Calculated properties

- intermetallic WRh (Pmma): HSE06 (remark: doubtful: differences from other cells or methods may come from unequal k-meshes, smearings or other settings) lowest q = 0 optical phonon frequency ν_opt (minus sign if imaginary) 31.52 cm^-1
- ZrSn2S3Se3 (P3m1), +1.5% uniaxial strain along [11-20], other dimensions held: r²SCAN+D3(BJ) lowest q = 0 optical phonon frequency ν_opt (minus sign if imaginary) 19.99 cm^-1
- intermetallic MnAgZnIn (P4mm), -0.75% [110] uniaxial strain: PET-OMat-S (machine-learned potential) (remark: doubtful: it relaxed to a cell whose proportions differ from the given one's by over 8%) strain energy 0.189 meV atom⁻¹, stress along the uniaxial loading direction (positive for tension) -0.518 GPa
- intermetallic ScNi4Au (F-43m): HSE06 average volume per atom 12.9 Å³/atom
- GeBiTe3 (P-31m): rVV10 average volume per atom 34.9 Å³/atom
- AlSiS (R-3m): HSE06+D3(BJ) calculated Eg (direct) 2.262 eV
- ordered Mg0.5Zn0.5Zr0.5Ti0.5N2 (P2/m): LDA formation energy from the elements -1.66 eV per atom
- Hg2OTe (Cm): r²SCAN formation energy from the elements -0.15 eV per atom
- rutile ruthenium dioxide, (110) in-plane biaxial strain of +3%, no out-of-plane cell relaxation: r²SCAN calculated energy gap 0.00 eV [measured: unstrained RuO2 (P42/mnm): band gap 0 eV (a metal, no gap)]
- lanthanum nickel aluminum germanide (LaNiAl4Ge2) (R-3m), +2% biaxial strain parallel to (0001): HSE06 calculated energy gap 0.00 eV
- Fe2Co (P-3m1), -3% biaxial strain in the (0001) plane: HSE06 average volume per atom 11.5 Å³/atom
- wurtzite magnesium telluride: HSE06 calculated energy gap 3.30 eV [measured: band gap 3.49 eV (β, wurtzite, direct)]